crystal & space group & case & observed & functional & remark & result \\
\hline
silicon & - & complex formed by a native Si interstitial and substitutional Au & - & HSE06 hybrid DFT & Au_Si–Si_i(+1) has rearranged away from the named sites & total magnetization for charge state q = +1 0 μ_B \\
chalcopyrite silver aluminum selenide & - & Sr-on-Ag substitution, under the most favorable growth conditions for the defect & - & r²SCAN with HSE06 band edges & - & energy of formation for net charge +1 with the electron chemical potential at the VBM 0.25 eV; energy of formation for net charge 0 with the electron chemical potential at the VBM 2.52 eV \\
(131) intermetallic Ti2ZnGa3 surface & Cmmm, orthorhombic & terminated by Ti2ZnGa3 over Ti2ZnGa3 & - & r2SCAN meta-GGA & - & specific surface energy 1.46 J/m² \\
hafnium disulfide & R-3m, rhombohedral & N-on-S substitution, growth environment most conducive to this defect, lattice site 6c (0, 0, 0.21) & - & r²SCAN+rVV10 with HSE06 band edges & further charges may be stable & energy of formation for net charge +1 with the electron chemical potential at the VBM 2.37 eV; energy of formation for net charge 0 with the electron chemical potential at the VBM 1.98 eV; energy of formation for net charge -1 with the electron chemical potential at the VBM 2.07 eV \\
zinc-blende CdTe & F-43m & Ga on Cd's site next to a vacancy of Te & - & HSE06 hybrid DFT & shallow levels aren't counted & highest stable charge state q_max 3 e; lowest stable net charge -1 e \\
(001) Ba2SiP2 surface & P2_1/c, monoclinic & terminated by Si over Ba & - & r²SCAN+rVV10 & - & calculated surface bandgap Eg 0.53 eV \\
lead selenide (Pb6Se5) & C2/m, monoclinic & (010) face, terminated by half a layer of Pb2Se over 2 Pb & - & r²SCAN+rVV10 & - & Δz of surface Pb (positive away from the slab center) -0.19 angstrom; Δz of surface Se (positive away from the slab center) 0.09 angstrom \\
bromellite (beryllium oxide) & - & Mg-on-Be substitution, under the most favorable growth conditions for the defect & - & r²SCAN with HSE06 band edges & further charges may be stable & energy of formation for net charge 0 with the electron chemical potential at the VBM 1.33 eV; energy of formation for net charge -1 with the electron chemical potential at the VBM 10.75 eV; energy of formation for net charge -2 with the electron chemical potential at the VBM 20.10 eV \\
Hf0.5Zr0.5Se3 & P21/m & random alloy & - & r²SCAN+rVV10 & - & average Hf–Se nearest-neighbor distance 2.76 angstrom; average Zr–Se nearest-neighbor distance 2.78 angstrom \\
delafossite CuAlO2 & R-3m & (01-18) surface, ending in O over CuAl, from the bulk band edges & - & HSE06 hybrid DFT & - & IP 5.61 eV \\
calcium gallium nitride (CaGaN) & P4/nmm, tetragonal & (100) face, terminated by half a layer of CaGaN over CaGaN & - & r2SCAN meta-GGA & - & Δz of surface Ca (positive away from the slab center) -0.15 angstrom; Δz of surface Ga (positive away from the slab center) -0.07 angstrom; Δz of surface N (positive away from the slab center) -0.25 angstrom \\
calcium zinc oxide (Ca2ZnO3) & Cmc2_1, orthorhombic & La-on-Ca substitution & - & r²SCAN with HSE06 band edges & - & charge-state transition level (0/+) referenced to the VBM 4.00 eV; donor ionization energy (0/+) 0.07 eV \\
OsBr2Cl6 & P21/c & - & - & r²SCAN+rVV10 & - & calculated monolayer band gap 0.71 eV; calculated energy gap of an isolated layer including spin–orbit effects 0.65 eV \\
ZrO2 & - & Cl migration by the vacancy mechanism, monoclinic, on O's site, paired with a vacancy of O, charge +3 & - & RPA+ on r²SCAN's orbitals & this method missed its lab check & migration barrier in the (1 0 0) plane 1.86 eV \\
SbAsSe3 & Pnma, orthorhombic & H interstitial defect & - & HSE06 hybrid DFT & further charges may be stable & charge-state transition level (−/+) referenced to the VBM 0.90 eV; charge-state transition level (−/+) under the CBM 0.03 eV \\
silver manganese tin sulfide (AgMnSnS4) & Imma, orthorhombic & (011) face, terminated by Sn over Ag and, on the other side, terminated by Ag over 3 S & - & r2SCAN meta-GGA & - & surface energy averaged over both terminations 0.46 J/m²; mean tensile surface stress averaged over in-plane directions 0.4 N/m \\
lutetium gold silicide (LuAuSi) & P-6m2, hexagonal & (10-10) face, terminated by Au over Si & - & r2SCAN meta-GGA & - & vacuum work function 4.04 eV \\
(010) intermetallic Y3Ag2Al3 surface & Cmcm, orthorhombic & terminated by 2 Y over 2 Al & - & r2SCAN meta-GGA & - & specific surface energy 1.05 J/m² \\
CaCr(PO4)2 & C2/m & (100) surface, ending in O over O & - & r2SCAN meta-GGA & - & magnetization integrated within the sphere around each topmost Cr atom 2.23 μ_B \\
YPd2Sb & Fm-3m & (111) surface, ending in half a plane of Sb over Pd & - & r2SCAN meta-GGA & - & specific surface energy 1.04 J/m² \\
WMnIr6 & P4/mmm & (100) surface, ending in 2 Ir over WIr & - & r2SCAN meta-GGA & - & vacuum work function 4.70 eV \\
calcium iron phosphide (CaFe2P2) & I4/mmm, tetragonal & (101) face, terminated by P over Fe & - & r2SCAN meta-GGA & - & specific surface energy 1.22 J/m² \\
rock-salt strontium selenide & - & - & volume = 30.23 Å³/atom (diffraction) & r²SCAN+rVV10 & - & volume 30.4 Å3/atom \\
rubidium mercury chloride (RbHg3Cl7) & C2/m, monoclinic & - & - & r²SCAN+rVV10 & - & nearest-neighbour bond length d(Hg–Cl) 2.34 angstrom; nearest-neighbour bond length d(Rb–Cl) 3.20 angstrom \\
barium lanthanum oxide (Ba4LaO5) & I4, tetragonal & - & - & r2SCAN meta-GGA & - & volume 20.3 Å3/atom \\
(101) RhSi3P3 surface & P2_1, monoclinic & terminated by Si over 2 P & - & r2SCAN meta-GGA & - & height of occupied surface states above the valence-band maximum (VBM) 0.38 eV; lowest empty surface level below the bottom of the conduction band 0.57 eV; mean of the two principal surface stresses (tension positive) 1.3 N/m \\
(10-1) intermetallic La6Ir3Au2 surface & C2/m, monoclinic & terminated by La over 2 La & - & r2SCAN meta-GGA & - & mean of the two principal surface stresses (tension positive) 0.8 N/m \\
bismuth telluride (Bi3Te4) & R-3m, rhombohedral & (10-11) face, terminated by Bi over Te, Te, Bi and Te & - & r²SCAN+rVV10 & - & vacuum work function 4.19 eV \\
MnCo5Al4 & P4/mmm & (110) surface, ending in MnCo5Al4 over MnCo5Al4 & - & r2SCAN meta-GGA & - & magnetization integrated within the sphere around each topmost Co atom 1.36 μ_B; magnetization integrated within the sphere around each topmost Mn atom 3.57 μ_B \\
C7H10N2 & P2_1/c, monoclinic & C vacancy defect, 4e site (0.24, 0.66, 0.52) & - & r²SCAN+rVV10 with HSE06 band edges & further charges may be stable; From another starting structure this defect rearranged the whole cell, so a lower form exists, its energies are upper limits, and its levels may be wrong & number of unpaired electrons in the +1 charge state 1; number of unpaired electrons in the 0 charge state 0.00 \\
CdCON2H4Cl2 & P-1, triclinic & O vacancy defect & - & HSE06 hybrid DFT & further charges may be stable & charge-state transition level (0/2+) referenced to the VBM 1.47 eV; charge-state transition level (0/2+) under the CBM 3.78 eV \\
ScI3 & R-3 & interstitial Li & - & r²SCAN+rVV10 with HSE06 band edges & further charges may be stable & full width at half maximum of the emission band at room temperature for hole capture at charge 0 0.34 eV \\